Simulation summary

Task: estimate the PBEsol result for Li6SiWTe8 [P-42m].
Answer: calculated band gap 0.00 eV

Task: estimate the LDA result for rutile GeO2 (+2.25% shear strain between [100] and [001]).
Answer: strain energy per atom 2.076 meV per atom and shear stress component 3.134 GPa

Q: What does PBE give for Cr9Ga2Bi [Pmmm]?
A: The calculated lowest unoccupied minus highest occupied band energy on the Brillouin-zone sampling grid (can exceed the band gap, 0 if smaller than 0.1 eV) is 0.00 eV.

Task: estimate the PBE result for IrPtSi4 [P4/mmm] (+3% shear strain between [100] and [001]).
Answer: density of electronic states g(E) within roughly 0.2 eV on either side of the Fermi level 0.201 states/eV per atom, strain energy per atom 2.285 meV per atom and shear stress component 1.612 GPa

Q: What does revPBE+D3(BJ) give for MgGeO3 [P4mm]?
A: The V/N is 11.3 Å³ per atom.
In the lab, MgGeO3 (C2/c) shows a volume of 10.88 Å³/atom (293 K, diffraction).

Q: What does PBEsol give for PbPdAg2O4 [I-4m2, tetragonal] (remark: doubtful)?
A: The unit cell dimension c is 10.40 Å.

Task: estimate the LDA result for Sc2YN3 [Cmcm, orthorhombic] (-2.25% uniaxial strain along [010]).
Answer: calculated lowest direct bandgap 0.410 eV

Q: What does SevenNet-0 (machine-learned potential) give for AlScN2 [P4/mmm, tetragonal]?
A: The V/N is 10.1 Å³ per atom.

Task: estimate the PBE result for Mg6S5Se [P3m1, trigonal].
Answer: electron band mass 0.25 m0

Q: What does PBE give for Ni2Co3Si10 [C2/m, monoclinic] (-2% uniaxial strain along [001])?
A: The V/N is 12.9 Å³ per atom.

Task: estimate the r2SCAN result for a sheet of NbWTe4 (+1% biaxial strain in its plane) (remark: doubtful: the average over energy may be far from the value at the Fermi level itself, and can even change the other way).
Answer: density of electronic states g(E) within roughly 0.2 eV on either side of the Fermi level 0.584 states/eV per atom

Q: What does r2SCAN give for InCu7O4 [C2/m] (+0.75% biaxial strain in the (001) plane)?
A: The cell parameter a is 6.431 Å, the unit-cell parameter b is 6.043 Å, the unit cell dimension c is 8.947 Å, the density is 6.046 g/cm^3, the ⟨dNN⟩ is 1.891 Å and the d_min(O–first shell) is 1.827 Å.

Task: estimate the PBE result for Nb2TaN3 [Cm, monoclinic] (remark: doubtful).
Answer: formation energy -1.11 eV/atom

Task: estimate the PBE result for B2 RuTi [Pm-3m, cubic] (+2.4% uniaxial strain along [110]) (remark: without LO-TO splitting).
Answer: highest Γ-point phonon frequency 224 cm⁻¹

Q: What does GFN1-xTB (tight binding) give for rock-salt PbSe [Fm-3m]?
A: The V/N is 26.0 Å³ per atom.
Experimentally, it has a volume of 28.67 Å³/atom (298 K, diffraction).

Q: What does HSE06 give for bromargyrite (AgBr) (-1% biaxial strain in the (111) plane)?
A: The calculated lowest direct bandgap is 3.971 eV.
In the lab, unstrained AgBr (phase not stated) shows a smallest direct gap of 4.44 eV (4.2 K, exciton peak plus binding energy, optical absorption).